[GGA-PBE] Pb₂(BO₃)I (P321): E_f = -1.57 eV/atom
[r²SCAN] Fe₉N₈ (R3m): average volume per atom = 10.9 A^3/atom
[r²SCAN] Na₂LaBiO₄ (P2/c): average volume per atom = 15.5 A^3/atom
[r2SCAN+rVV10] Ca₃B₂O₄F₄ (C2): E_f = -3.46 eV/atom
[r²SCAN] Ca₂H(BH₄)₃ (Cm): average volume per atom = 9.1 A^3/atom
[r²SCAN] BaLaAgS₃ (Cmcm): average volume per atom = 26.4 A^3/atom
[r²SCAN] K9(CN2)4(N3) (P-1): average volume per atom = 19.2 A^3/atom
[r²SCAN] Na₂Au₂In (P3̄m1): E_f = -0.31 eV/atom
[GGA-PBE] Ti₆FeSb₂ (Fm3̄m): density ρ = 6.08 g cm⁻³, energy above the convex hull of competing phases = 202 meV per atom, cohesive energy per atom = 4.88 eV/atom, DOS(EF) = 0.92 per eV per atom
[r²SCAN] HfOsAl (Pnma): average volume per atom = 17.0 A^3/atom
[r2SCAN+rVV10] ThCr2Si2-type BaNi₂As₂: density ρ = 6.80 g cm⁻³, energy above the convex hull of competing phases = -7 meV per atom, cohesive energy per atom = 4.39 eV/atom, DOS(EF) = 0.69 per eV per atom
[r2SCAN+U+rVV10] MnCl₂·2H₂O (C2/m): average volume per atom = 12.6 A^3/atom [lab value: volume 13.22 Å³/atom (diffraction)]
[HSE06] ZnP₂N₄ (I4̄2d): calculated band gap = 5.09 eV
[r²SCAN] CaVS₂ (R3̄m): E_f = -1.82 eV/atom
[r2SCAN+U+rVV10] ZrMoBr₂Cl₆ (P2): average volume per atom = 27.8 A^3/atom
[HSE06] KCd(CO₃)F (P6̄c2): calculated Eg (direct) = 4.95 eV, density ρ = 3.68 g cm⁻³, energy above the convex hull of competing phases = -27 meV per atom [lab value: KCd(CO3)F (P-6m2): optical gap 5.46 eV (powder, UV-vis diffuse reflectance)]